When cubic PbCaFeNbO6 [#216] is calculated with DFT-PBE, the volume is 12.8 Å³/atom. When C15 HfV2 [Fd-3m] is calculated with PET-OMat-S (machine-learned potential), the volume is 16.3 Å³/atom. Experiment gives HfV2 (Fd-3m) a volume of 16.54 Å³/atom (diffraction). When Ag2CuSn [Pmm2] is calculated with DFT-PBE, the volume is 17.9 Å³/atom. When cubic Mg4TiSiO8 [#216] is calculated with PET-OMat-S (machine-learned potential), the volume is 10.3 Å³/atom. We ran PET-OMat-S (machine-learned potential) on double perovskite Ba2LuNbO6 and found that its volume is 15.1 Å³/atom. When monoclinic Hf2ZrTiO8 [#3] is calculated with SevenNet-l3i5 (machine-learned potential), the volume is 13.7 Å³/atom. We ran DFT-PBE on tetragonal PbBi2Te4 [#119] and found that its volume is 37.1 Å³/atom. When orthorhombic LiFeNbO4 [#74] (+2.4% uniaxial strain along [100]) is calculated with DFT (LDA), the volume is 10.8 Å³/atom. When hexagonal MgS [#186] (-1% biaxial strain in the (0001) plane) is calculated with PBE+D3(BJ), the volume is 22.0 Å³/atom. Measurements on unstrained MgS (Fm-3m) find a volume of 17.61 Å³/atom (diffraction). We ran MACE-MPA-0 (machine-learned potential) on Fe6CoNi [P4/mmm] and found that its volume is 11.8 Å³/atom. We ran DFT-PBEsol on trigonal MoNb2N3 [#164] and found that its volume is 10.2 Å³/atom. We ran DFT (r2SCAN) on rhombohedral InB3N2As2 [#160] (at 4 GPa) and found that its volume is 12.1 Å³/atom. We ran DFT-PBE on defect chalcopyrite ZnGa2Se4 [I-4] and found that its volume is 25.1 Å³/atom. We ran PET-OMat-S (machine-learned potential) on A15 Cr3Pt (started as P42/mmc) and found that its volume is 13.5 Å³/atom. In the lab, it shows a volume of 13.03 Å³/atom (diffraction). We ran DFT (r2SCAN) on cubic Os4AlGaO8 [#216] and found that its volume is 11.0 Å³/atom. We ran DFT-PBE on Pt3NiGeSi3 [Pm] (at 16 GPa) and found that its volume is 13.9 Å³/atom. When D022 VAl3 [#139] is calculated with DFT-PBE, the volume is 14.7 Å³/atom. We ran SevenNet-l3i5 (machine-learned potential) on trigonal MgZnO2 [#156] (-1% uniaxial strain along [0001]) and found that its volume is 12.3 Å³/atom. When Si2GeO6 [C2] (-1.5% biaxial strain in the (001) plane) is calculated with PET-MAD-S 1.6 (machine-learned potential), the volume is 12.7 Å³/atom. When cubic CsPbBr3 is calculated with MACE-MPA-0 (machine-learned potential), the volume is 43.5 Å³/atom. Measurements on it find a volume of 40.45 Å³/atom (diffraction). When cubic CoGe2TeO6 [#225] is calculated with DFT-PBE, the volume is 12.3 Å³/atom. When NiCuAl2 [P4/mmm] (+1% uniaxial strain along [001]) is calculated with revPBE, the volume is 12.9 Å³/atom. We ran DFT-PBE on tetragonal Li6SiWTe8 [#111] (-1.6% biaxial strain in the (001) plane) and found that its volume is 35.5 Å³/atom. We ran DFT-PBEsol on cubic K2GaBO4 [#216] (at 7.5 GPa) and found that its volume is 12.7 Å³/atom.